formula, space group, case, experiment, theory, remark, result
CaAg3Ge, P4/nmm, -, -, r2SCAN+rVV10, -, magnetic moment 0.00 μB/atom
HgSnGeAsP, Pm, -, -, HSE06, -, formation energy 0.00 eV/atom
Cu2ZnGeTe2S2, C2, -, -, r²SCAN, -, electron-phonon coupling λ with 0.1 holes per atom in r2SCAN 0.27; logarithmic mean energy of the phonons that couple with 0.1 holes per atom in r2SCAN 12.5 meV; superconducting temperature by anisotropic theory with 0.1 holes per atom in r2SCAN 0.0 K; superconducting temperature with 0.1 holes per atom in r2SCAN 0.0 K
orthorhombic perovskite SrZrO3, Pnma, temperature: 300, "thermal conductivity 0.0226 W/(cm K) (ceramic, 298.2 K, 88% dense)", Boltzmann equation in PBEsol, -, "mean lattice thermal conductivity at 300 K by the Boltzmann equation in PBEsol 3.49 W/(m K); lattice thermal conductivity in its worst direction at 300 K by the Boltzmann equation in PBEsol 3.40 W/(m K); ratio of the best direction's lattice thermal conductivity to the worst's at 300 K by the Boltzmann equation in PBEsol 1.07; mean width of the phonons, as a share of their frequency, at 300 K by the Boltzmann equation in PBEsol 3.51 %; share of the lattice thermal conductivity that is tunnelling between modes at 300 K by the Boltzmann equation in PBEsol 17.04 %"
MgB4, Pnma, "temperature: 300, mass of: Mg, mass: 6.1", -, "Boltzmann equation in the hybrid HSE06, with Mg's mass set to 6.1", -, "mean lattice thermal conductivity at 300 K by the Boltzmann equation in HSE06, with one element's mass changed 31.04 W/(m K); lattice thermal conductivity in its best direction at 300 K by the Boltzmann equation in HSE06, with one element's mass changed 38.23 W/(m K); lattice thermal conductivity in its worst direction at 300 K by the Boltzmann equation in HSE06, with one element's mass changed 26.97 W/(m K); ratio of the best direction's lattice thermal conductivity to the worst's at 300 K by the Boltzmann equation in HSE06, with one element's mass changed 1.42; mean lattice thermal conductivity with one isotope of each element at 300 K by the Boltzmann equation in HSE06, with one element's mass changed 32.59 W/(m K); mean width of the phonons, as a share of their frequency, at 300 K by the Boltzmann equation in HSE06, with one element's mass changed 0.94 %"
HfReSi, P-62m, -, -, r²SCAN, -, phonon-limited resistivity at 300 K along the best direction in r2SCAN 25.20 μΩ cm; ratio of the highest to the lowest resistivity by direction in r2SCAN 3.15; phonon-limited resistivity at 77 K by Ziman's formula in r2SCAN 6.01 μΩ cm; rise of the phonon-limited resistivity with temperature at 300 K in r2SCAN 0.384 % per K; Drude lifetime of the electrons at 300 K in r2SCAN 18.8 fs; plasma energy in r2SCAN 2.37 eV
Ra2PrInTe5, Cmc21, carriers: both, -, HSE06, without spin-orbit coupling, "complexity factor of the holes in HSE06 1.4; assured complexity factor of the holes in HSE06 1.4; least vertical distance from the holes' band to the next, near its edge, in HSE06 0.05 eV"
CaCu2S2, P-3m1, -, -, r²SCAN, -, volume 17.1 Å³/atom
Mo2Be, I4/mcm, -, -, r²SCAN, -, magnetic moment 0.00 μB/atom
Mn4Al11, P-1, (110) surface, -, r²SCAN, -, surface energy 1.47 J/m2
Ba2Zn2Sb2O, P63/mmc, -, -, r2SCAN+rVV10, -, volume 26.1 Å³/atom
Nd3FeO6, Cmc21, -, -, "r2SCAN, with HSE06's ε∞", -, static dielectric constant 14.4
SrTiN2, P4/nmm, -, -, "strained cells' levels (r2SCAN, without spin-orbit coupling)", -, holes' deformation potential 2.4 eV
Ra2MnS3, Pnma, -, -, r2SCAN+rVV10, -, largest atomic moment 4.12 μB; magnetisation 0.00 T; lead of parallel spins over the best other order -40 meV per magnetic atom
LiMnVO4, Cmcm, "temperature: 300, mass of: Li, mass: 63.5", -, "Boltzmann equation in PET-OMat, on a structure that the potential relaxed and DFT didn't, with Li's mass set to 63.5", -, "mean lattice thermal conductivity at 300 K by the Boltzmann equation in a learned potential, with one element's mass changed 2.63 W/(m K); lattice thermal conductivity in its best direction at 300 K by the Boltzmann equation in a learned potential, with one element's mass changed 2.94 W/(m K); lattice thermal conductivity in its worst direction at 300 K by the Boltzmann equation in a learned potential, with one element's mass changed 2.05 W/(m K); ratio of the best direction's lattice thermal conductivity to the worst's at 300 K by the Boltzmann equation in a learned potential, with one element's mass changed 1.43; mean lattice thermal conductivity with one isotope of each element at 300 K by the Boltzmann equation in a learned potential, with one element's mass changed 2.67 W/(m K); mean width of the phonons, as a share of their frequency, at 300 K by the Boltzmann equation in a learned potential, with one element's mass changed 5.40 %"
Rh2Zn3, P4/m, -, -, linear response in r2SCAN, -, electron-phonon coupling λ 0.122
HgBeS2, I-42d, -, -, r²SCAN, -, static dielectric constant 14.9
SrZnFe(PO4)2, P-1, -, -, r2SCAN+U, -, largest atomic moment 3.42 μB; magnetisation 0.00 T; lead of parallel spins over the best other order -1 meV per magnetic atom
ZnCrF6, R-3, -, -, r2SCAN+U, -, largest atomic moment 1.65 μB; magnetisation 0.24 T; lead of parallel spins over the best other order 1 meV per magnetic atom
BeGeN2, Pna21, -, -, G₀W₀@r2SCAN (with r2SCAN's spin-orbit coupling added), -, calculated least direct gap by G0W0 with spin-orbit coupling 5.53 eV; calculated excess of the least direct gap over the band gap by G0W0 with spin-orbit coupling 0.00 eV
MgTi4N5, Immm, -, -, linear response in r2SCAN, -, electron-phonon coupling λ 0.69
Sc5NbN6, C2/m, -, -, r²SCAN, -, density 5.00 g/cm³; energy above competing phases 23 meV/atom; cohesive energy 6.65 eV/atom; states at Fermi level 0.22 per eV per atom
LiTaO3, Pnma, -, "LiTaO3 (R3c): density 7.458 g/cm³ (single crystal, near-stoichiometric composition)", r²SCAN, -, density 7.72 g/cm³; energy above competing phases 111 meV/atom; cohesive energy 6.45 eV/atom
Hf8C3N4, C2/m, -, -, r²SCAN, -, bulk modulus 246 GPa
Er5HgTl3, P63/mcm, (10-11) facet, -, r²SCAN, -, surface energy 1.11 J/m2
Sc3CrO6, R-3, -, -, r²SCAN, -, volume 11.3 Å³/atom
Co19Si8B4, C2, -, -, r²SCAN, -, magnetic moment 0.52 μB/atom
CsTbBeSe3, Cmcm, -, -, r²SCAN, 4f moments left out, magnetic moment 0.00 μB/atom
Zr4Pt2N, Fd-3m, element: Pt, -, "PBEsol, harmonic", -, "lowest optical phonon at Γ (negative if imaginary) by PBEsol 43 cm⁻¹; highest phonon at Γ without the LO shift by PBEsol 482 cm⁻¹; lowest phonon among the waves that double the cell (negative if imaginary) by PBEsol 11 cm⁻¹; most imaginary phonon (negative, or 0 if there is none) by PBEsol 0 cm⁻¹; top of the phonon spectrum by PBEsol 482 cm⁻¹; mean phonon frequency by PBEsol 190 cm⁻¹"
Y3VO6, R-3, -, -, "r2SCAN with independent particles and HSE06's gap, at 589 nm", -, "birefringence at 589 nm, if that lies below the direct gap 0.026; refractive index at 589 nm, if that lies below the direct gap 1.93"
AgZn2InS4, I-42m, -, -, HSE06, without LO-TO splitting, highest zone-center phonon 334 cm-1
CaS, F-43m, -, CaS (Fm-3m): volume 23.03 Å³/atom (diffraction), r²SCAN, -, volume 31.0 Å³/atom